Compound, Symmetry, Case, Method, Remark, Result, experiment
AuAl3P4, P3m1, -, DFT (PBEsol), -, DOS within ~0.2 eV of EF 0.302 states/eV per atom; shear modulus (VRH average) 26.97 GPa; Hill Young's modulus EH 73.48 GPa; c11 129.3 GPa; c12 65.12 GPa; c13 65.39 GPa, -
Ru₂Co, P6̄2m, -, hybrid DFT (HSE06), -, DOS within ~0.2 eV of EF 0.766 states/eV per atom, -
TaNbMo2P4, Amm2, -, optB88-vdW, -, DOS within ~0.2 eV of EF 0.488 states/eV per atom, -
FeRh3Al2, P4/mmm, +1.5% uniaxial strain along [100], DFT (LDA), -, DOS within ~0.2 eV of EF 0.569 states/eV per atom; spin polarization P close to the Fermi level -63.47 %; highest spin moment of any atom 3.033 μ_B, -
Ta₂RuV₂N₅, P3m1, -, DFT (r2SCAN), -, DOS within ~0.2 eV of EF 0.356 states/eV per atom, -
TiCd₂, P6/mmm, -, r²SCAN+SOC, -, DOS within ~0.2 eV of EF 0.973 states/eV per atom; highest spin moment of any atom 1.072 μ_B; largest magnitude of the atomic orbital moment μL 0.058 μ_B, -
NiAu₄Cd, P4/mmm, -, DFT (PBEsol), -, DOS within ~0.2 eV of EF 0.440 states/eV per atom, -
MnGa2, P4/mmm, -, v2-sregTM, -, DOS within ~0.2 eV of EF 0.415 states/eV per atom; mean Fermi speed 5.267 10⁵ m/s; spin polarization P close to the Fermi level 13.55 %; highest spin moment of any atom 2.044 μ_B, -
rock-salt InP, Fm-3m, -, DFT (PBEsol), -, DOS within ~0.2 eV of EF 0.531 states/eV per atom; mean Fermi speed 7.497 10⁵ m/s; direction-averaged Drude plasma frequency 6.758 eV; direction-averaged resistivity scaling figure of merit (ρ0λ) 9.466 10⁻¹⁶ Ω m², -
Ag2CdPbTe4, I-42m, -, HSEsol, -, DOS within ~0.2 eV of EF 0.044 states/eV per atom; shear modulus (VRH average) 13.82 GPa; Hill Young's modulus EH 37.51 GPa; c11 55.04 GPa; c12 38.79 GPa; c13 38.24 GPa, -
Ca₂Rh₃Cd, R3̄m, -, r²SCAN+D3(BJ), -, DOS within ~0.2 eV of EF 0.780 states/eV per atom, -
TiRh₂Al₃, P4/mmm, +0.75% biaxial strain parallel to (001), DFT (r2SCAN), -, DOS within ~0.2 eV of EF 0.374 states/eV per atom; E_strained − E_unstrained 1.197 meV per atom; average in-plane stress (tensile positive) 1.830 GPa, -
HfMoC₂, P6₃/mmc, -, hybrid DFT (HSE06), -, DOS within ~0.2 eV of EF 0.022 states/eV per atom, -
IrNiSi, P4₂/mmc, -, DFT (r2SCAN), -, "DOS within ~0.2 eV of EF 0.416 states/eV per atom; direction-averaged Drude plasma frequency 6.172 eV; basal-plane Drude plasma energy ħω_p 6.496 eV; bare c-axis plasma frequency ωp,c 5.467 eV; direction-averaged resistivity scaling figure of merit (ρ0λ) 10.40 10⁻¹⁶ Ω m²; in-plane ρ0 × λ (⊥ c) 9.575 10⁻¹⁶ Ω m²", -
WRu₂Zn, Fm3̄m, -, vdW-DF3-opt1, -, DOS within ~0.2 eV of EF 0.158 states/eV per atom; mean Fermi speed 5.126 10⁵ m/s, -
manganese(IV) oxide, Pnnm, -, AM05, -, DOS within ~0.2 eV of EF 0.285 states/eV per atom; highest spin moment of any atom 2.393 μ_B, "MnO2 (rutile, P42/mnm): ordered moment = 2.34 μB (for Mn, neutron scattering)"
BaLaZn₃In, P3m1, -, DFT (PBEsol), -, DOS within ~0.2 eV of EF 0.799 states/eV per atom, -
YGaH₆, R3̄m, constrained to the YRhH₆ lattice, DFT (PBEsol), -, DOS within ~0.2 eV of EF 0.108 states/eV per atom, -
tungsten hemiboride, I4/mcm, "ε_[100] = +4.5%, uniaxial", DFT (r2SCAN), -, DOS within ~0.2 eV of EF 0.529 states/eV per atom; E_strained − E_unstrained 30.71 meV per atom; stress along the uniaxial loading direction (positive for tension) 17.12 GPa, -
Ti₂WGe₂Si₄, C222, -, DFT (PBEsol), -, DOS within ~0.2 eV of EF 0.286 states/eV per atom; shear modulus (VRH average) 136.3 GPa; Hill Young's modulus EH 322.3 GPa; Hill-averaged Poisson ratio 0.182; vL (polycrystal) 7.070 km s⁻¹; transverse elastic wave velocity in the polycrystal 4.407 km s⁻¹, -
InCuSb, F4̄3m, -, LDA (VWN), doubtful, DOS within ~0.2 eV of EF 0.456 states/eV per atom; mean Fermi speed 9.604 10⁵ m/s, -
W₃MoRh₂, Fmm2, -, DFT (r2SCAN), -, DOS within ~0.2 eV of EF 0.896 states/eV per atom; direction-averaged Drude plasma frequency 4.291 eV; direction-averaged resistivity scaling figure of merit (ρ0λ) 9.856 10⁻¹⁶ Ω m², -
Y₃RhAl₃Ge₂, P6̄2m, -, DFT (LDA), -, DOS within ~0.2 eV of EF 0.288 states/eV per atom, -
In2Se, P-3m1, -, DFT (LDA), -, DOS within ~0.2 eV of EF 0.321 states/eV per atom; mean Fermi speed 8.814 10⁵ m/s, -
LaHfC, Pmmn, -, DFT (r2SCAN), -, DOS within ~0.2 eV of EF 0.864 states/eV per atom; direction-averaged Drude plasma frequency 3.124 eV; direction-averaged resistivity scaling figure of merit (ρ0λ) 16.27 10⁻¹⁶ Ω m², -
Rh₃Sn, I4/mmm, -1% biaxial strain parallel to (100), DFT (r2SCAN), -, DOS within ~0.2 eV of EF 1.278 states/eV per atom; mean Fermi speed 2.128 10⁵ m/s; E_strained − E_unstrained 2.939 meV per atom; average in-plane stress (tensile positive) -3.169 GPa, -
VNbWC₃, I4mm, "ε_[100] = +1.5%, uniaxial", DFT (r2SCAN), -, DOS within ~0.2 eV of EF 0.461 states/eV per atom; E_strained − E_unstrained 3.387 meV per atom; stress along the uniaxial loading direction (positive for tension) 6.959 GPa, -
NiSi2P3, Imm2, +3% uniaxial strain along [100], hybrid DFT (HSE06), -, DOS within ~0.2 eV of EF 0.150 states/eV per atom; stress along the uniaxial loading direction (positive for tension) 4.459 GPa, -
ScV₅, Cmmm, constrained to the ScMo₅ lattice, vdW-DF, -, DOS within ~0.2 eV of EF 1.730 states/eV per atom, -
TaPt8, I4/mmm, "+1.6% uniaxial strain along [100], other dimensions held", r²SCAN+D3(BJ)-ATM, -, DOS within ~0.2 eV of EF 0.834 states/eV per atom; E_strained − E_unstrained 4.521 meV per atom; stress along the uniaxial loading direction (positive for tension) 5.746 GPa, -
SrIr₃B₂, P6/mmm, constrained to the BaIr₃B₂ lattice, AM05+U, -, DOS within ~0.2 eV of EF 0.179 states/eV per atom, -
Ti₅Pd, Cmmm, -, DFT (PBEsol), -, DOS within ~0.2 eV of EF 1.350 states/eV per atom; direction-averaged Drude plasma frequency 3.684 eV; direction-averaged resistivity scaling figure of merit (ρ0λ) 9.537 10⁻¹⁶ Ω m², -